| crystal | symmetry | system | method | remark | result | expt. |
|---|---|---|---|---|---|---|
| Zr4Mo4Al3Ga | Amm2 | +2.4% (001) biaxial strain | r2SCAN+SOC | doubtful | ΔE vs. the undeformed cell 19.01 meV atom⁻¹ | - |
| In2BiSbSe4 | P2/m | (001) biaxial strain, ε_∥ = +1.6%, ε_⊥ = 0 | r²SCAN | - | calculated E_g 0.00 eV | - |
| rock-salt CdS | Fm-3m | - | mBJ | - | calculated E_g 1.70 eV | CdS (hexagonal (wurtzite), P63mc): band gap 2.44 eV (powder, UV-Vis diffuse reflectance) |
| Ba2MgInZn2Ga4 | C222 | - | HSE06 | - | volume 24.1 Å3/atom | - |
| ordered GaTe0.5S2.5 | P1 | - | r²SCAN | doubtful: two programs disagree under PBEsol | directional harmonic mean hole mass ⟨1/m_h*⟩⁻¹ 1.495 m₀ | - |
| MgGa2Zn2 | I4/mmm | - | HSE06 | - | volume 18.1 Å3/atom | - |
| MnIr2 | Cmmm | - | PBEsol | - | lowest zone-center optical phonon frequency (negative if imaginary) 105.5 cm-1 | - |
| YNbO4 | P2/c | +2.4% uniaxial strain along [100] | r²SCAN | - | volume 12.3 Å3/atom | unstrained YNbO4 (C2/c): volume 12.36 Å³/atom (diffraction) |
| Cd3Mg2SeTe4 | I-4m2 | at 4 GPa | M06-SX | - | calculated E_g 2.28 eV | - |
| TiZr3N4 | Pmmm | - | HSE06 | - | DOS within ~0.2 eV of E_F 0.308 states/eV per atom | - |
| Cs2K3NaH4F2 | C2 | +1% (001) biaxial strain | PBEsol | - | lowest zone-center optical phonon frequency (negative if imaginary) -53.01 cm-1; mean high-frequency relative permittivity 2.702; n_avg (long-wavelength limit, mean over directions) 1.644 | - |
| TlGaPBi | Cc | - | PBEsol | - | DOS within ~0.2 eV of E_F 0.055 states/eV per atom | - |
| MgHf3P4 | Pm-3m | - | MACE-MPA-0 (machine-learned potential) | - | volume 17.9 Å3/atom | - |
| Mn4Fe | I4/m | at 6 GPa | PBEsol | - | calculated E_g 0.00 eV | - |
| HfZrSe2Te2 | P-3m1 | +1% (0001) biaxial strain | r2SCAN+D3(BJ) | - | strain component in the direction normal to (0001) -0.505 % | - |
| CaGa2Bi2O7 | R32 | - | SOGGA | - | directional harmonic mean hole mass ⟨1/m_h*⟩⁻¹ 2.793 m₀ | - |
| TaMoN2 | Pmma | - | HSE12+SOC | - | calculated E_g 0.00 eV | - |
| Nb4Rh4Sn3Sb | P-43m | +0.5% biaxial strain in the (111) plane | HSE03 | - | DOS within ~0.4 eV of E_F 0.773 states/eV per atom; ΔE vs. the undeformed cell 0.828 meV atom⁻¹; average in-plane normal stress (+ tensile, − compressive) 1.342 GPa | - |
| Ba3SrNb2O9 | P-3m1 | -4.5% (10-10) biaxial strain | SCAN0 | - | calculated E_g 5.42 eV | - |
| rock-salt tantalum carbide | - | -1.6% (110) biaxial strain | r²SCAN | - | volume 10.9 Å3/atom | unstrained TaC (Fm-3m): volume 11.04 Å³/atom (diffraction) |
| LuCuO2 | R-3m | - | N12 | - | total (electronic + ionic) dielectric constant 10.1 | - |
| Ca2PdNiZn | Imm2 | at 20 GPa | r2SCAN-L | - | DOS within ~0.2 eV of E_F 0.439 states/eV per atom | - |
| Mg2ZnC3N6 | C2/m | at 16 GPa | HSEsol | - | calculated smallest direct gap 4.961 eV | - |
| TaV3Ge2C2 | P3m1 | - | MACE-MPA-0 (machine-learned potential) | - | heat of formation -0.52 eV/atom | - |
| Fe3Pt3Sb2As | P-6 | - | optB88-vdW | - | DOS within ~0.2 eV of E_F 0.818 states/eV per atom; spin polarisation in the vicinity of the Fermi level -39.17 %; maximum site-projected spin moment 2.621 Bohr magnetons | - |
| Cs2Cu2Cl2IBr | Amm2 | - | PBEsol | doubtful | directional harmonic mean hole mass ⟨1/m_h*⟩⁻¹ 2.580 m₀ | - |
| AlLa2Y | P4mm | - | rMS-RPBEl | - | volume 31.1 Å3/atom | - |
| Ag2IrNiCu2Al2 | P-4m2 | - | PBEsol | - | volume 13.5 Å3/atom | - |
| NiCuAl2 | P-6m2 | - | MACE-MPA-0 (machine-learned potential) | - | bulk modulus 120 GPa | - |
| TiPd7 | I4/mmm | -1.2% biaxial strain in the (100) plane | GFN1-xTB (tight binding) | - | ΔE vs. the undeformed cell 1.748 meV atom⁻¹; average in-plane normal stress (+ tensile, − compressive) -1.540 GPa | - |
| ZrAu2Zn | Fm-3m | - | PET-OMAD-S (machine-learned potential) | - | volume 17.3 Å3/atom | - |
| L12 FePd3 | Pm-3m | at 10 gigapascals | PBEsol+DMFT | - | calculated E_g 0.00 eV | FePd3 (Pm-3m) at ambient pressure: band gap 0 eV (a metal, no gap) |